DFT results

Crystal & Symmetry & System & Method & Remark & Result & experiment \\
\hline
antifluorite Rb2S & Fm-3m & +0.8% biaxial strain in the (001) plane & GGA-PBEsol & - & cell volume per atom 37.6 Å³/atom & unstrained Rb2S (Fm-3m): volume 37.31 Å³/atom (diffraction) \\
antifluorite magnesium stannide & No. 225 & - & GGA-PBEsol & doubtful & density of electronic states g(E) within roughly 0.2 eV on either side of the Fermi level 0.081 states/eV per atom & - \\